DFT results

| formula | symmetry | case | theory | remark | computed bandgap [eV] | expt. |
|---|---|---|---|---|---|---|
| Janus SnSSe | P3m1, No. 156 | freestanding sheet, 3 ML | HSEsol | - | 1.3 | SnSSe (alloy, P-3m1): band gap = 1.59 eV (nanostructure, diffuse reflectance) |
| Sc2AsP | P4/mmm, No. 123 | - | DFT-r2SCAN | - | 0.0 | - |
| Au3PS3 | R3c, No. 161 | - | HSE06@PBE | - | 2.3 | - |
| (110)-oriented zinc-blende SnC surface | - | 7.1 Å thick hydrogen-passivated film | HSE06@PBE | - | 2.9 | - |
| (10-10)-oriented wurtzite ZnSe surface | - | 10.3 Å slab | HSEsol | - | 2.8 | bulk ZnSe (wurtzite, P63mc): band gap = 2.8 eV (300 K, direct) |
| (001)-oriented Rb5H4Cl surface | I4/mmm, No. 139 | 9.3 Å slab | HSE06@PBE | - | 3.5 | - |
| NbN | I41md | (110) surface, 7.1 Å film | DFT-r2SCAN | - | 0.2 | bulk NbN (phase not stated): band gap = 0 eV (a metal, no gap) |
| (010)-oriented PdNiSi2 surface | Pmn21, No. 31 | 16.1 Å slab | DFT-r2SCAN | - | 0.0 | - |
| (11-20)-oriented HfZrC2 surface | R-3m, No. 166 | 8.2 Å slab | DFT-PBE | - | 0.0 | - |
| Ba6SiGeI4 | Fdd2 | (010) surface, 3.6 Å film | HSE06@PBE | - | 1.0 | - |
| Ba4Pt2LiAuAs4 | Imm2, No. 44 | - | vdW-DF2 | - | 0.0 | - |
| 3R-LaCuO2 | - | - | WC | - | 2.5 | - |
| LaYO3 | P3m1, No. 156 | - | HSE06@PBE | - | 5.9 | - |
| (100)-oriented TaNbN2 surface | Amm2, No. 38 | 7.4 Å slab | PW91 | - | 0.0 | - |
| GeTe | - | (11-20)-oriented film, ≈10 Å thick, Ge → Pb substitution at the outermost Ge sites | PBE0@PBE | doubtful: the step to a band edge, which was taken from another method's bands, may not hold here | 1.1 | - |
| GeC3Si4O16 | C2 | - | HSE06@PBE | - | 7.2 | - |